DFT results

Stillinger-Weber (force field) gives wurtzite ZnS (P63mc) (hexagonal wurtzite as starting point) a volume of 19.7 Å³ per atom. Experiment gives it a volume of 19.81 Å³/atom (diffraction).
DFT-PBEsol predicts that HfSn7B4N4 (Cm) has a volume of 16.2 Å³ per atom.
DFT (r2SCAN) gives BaSrH2Br4 (P1) (P1 order with 58% unlike pairs) a volume of 28.6 Å³ per atom.
DFT-PBEsol predicts that Ru4CoAl5 (P4/mmm) has a volume of 12.8 Å³ per atom.
PBEsol+D3(BJ)-ATM+SOC gives Sb2InSn (P4/mmm) (-1% biaxial strain in the (001) plane) a volume of 26.3 Å³ per atom.
GFN1-xTB (tight binding) predicts that GaAlP2 (R3m) has a volume of 21.9 Å³ per atom.
SevenNet-l3i5 (machine-learned potential) gives SmSeF (P4/nmm) a volume of 19.1 Å³ per atom.
DFT-PBEsol gives TiPtGe (P4/nmm) a volume of 18.2 Å³ per atom.
SevenNet-0 (machine-learned potential) gives VFePdNi (P2/m) a volume of 12.7 Å³ per atom.
DFT (r2SCAN) predicts that C14 TaCo2 has a volume of 12.3 Å³ per atom. In the lab, TaCo2 (Fd-3m) shows a volume of 12.59 Å³/atom (diffraction).
SevenNet-l3i5 (machine-learned potential) gives Sr2NiO4 (Fd-3m) a volume of 15.8 Å³ per atom.
DFT (r2SCAN) predicts that Ba2FeNbO6 (P4/mmm) (P4/mmm symmetry prior to optimization) has a volume of 13.4 Å³ per atom.
hybrid DFT (HSE06) predicts that tetragonal Nb5Ge3 ((100) biaxial strain, ε = +0.5%) has a volume of 16.7 Å³ per atom.
DFT (r2SCAN) predicts that Pd5SnAs2 (Immm) has a volume of 17.0 Å³ per atom.
DFT-PBEsol predicts that Ba2Pt4GeSb3 (P-4m2) (+0.8% biaxial strain in the (110) plane) has a volume of 23.0 Å³ per atom.
DFT-PBEsol gives Co6LiZnGa4 (I4/mmm) a volume of 11.2 Å³ per atom.
TM predicts that In3AlNAs3 (P3m1) ((0001) biaxial strain, ε = -1.2%) has a volume of 22.9 Å³ per atom.
PET-OMat-S (machine-learned potential) gives CaLa2Ag6 (P6/mmm) ([11-20] axis strained uniaxially by -0.8%) a volume of 24.8 Å³ per atom.
PET-MAD-S 1.6 (machine-learned potential) gives ordered AlAs0.75Sb0.25 (R3m) a volume of 24.5 Å³ per atom.
DFT (r2SCAN) gives AgInSe2 (R-3m) a volume of 22.6 Å³ per atom. Experimentally, AgInSe2 (I-42d) has a volume of 27.00 Å³/atom (diffraction).
MACE-MPA-0 (machine-learned potential) predicts that Sr2AuBiO6 (C2/m) has a volume of 15.8 Å³ per atom.
PET-OMat-S (machine-learned potential) predicts that FeNi5As (P4/mmm) (at 2.5 gigapascals) has a volume of 11.9 Å³ per atom.
DFT (r2SCAN) predicts that ordered Sr0.5Ca0.5O (R-3m) has a volume of 15.5 Å³ per atom.
SevenNet-0 (machine-learned potential) predicts that U2Fe3Al (P63/mmc) (remark: doubtful: it relaxed to a cell whose proportions differ from the given one's by over 8%) has a volume of 15.3 Å³ per atom.
PET-MAD-S 1.6 (machine-learned potential) gives CuWS4 (P2/c) (at 2 gigapascals) a volume of 17.6 Å³ per atom.
rVV10 gives HfTi2SnS8 (P3m1) (at 1 gigapascals) a volume of 21.1 Å³ per atom.
PET-MAD-S 1.6 (machine-learned potential) predicts that Cd6TiO8 (Fm-3m) (at 4 gigapascals) has a volume of 13.0 Å³ per atom.
TM gives LiVPtZn (F-43m) a volume of 13.2 Å³ per atom.
rev-vdW-DF2 predicts that NbSn2S3Se3 (R3) (at 6 gigapascals) has a volume of 21.5 Å³ per atom.
DFT (LDA) predicts that HfFe4Cu (F-43m) has a volume of 11.9 Å³ per atom.
hybrid DFT (HSE06) gives MoRh2 (I4/mmm) a volume of 14.1 Å³ per atom.
r2SCAN+rVV10 predicts that Sn2Te3 (R-3m) ((0001) biaxial strain, ε = +2.4%) has a volume of 32.3 Å³ per atom.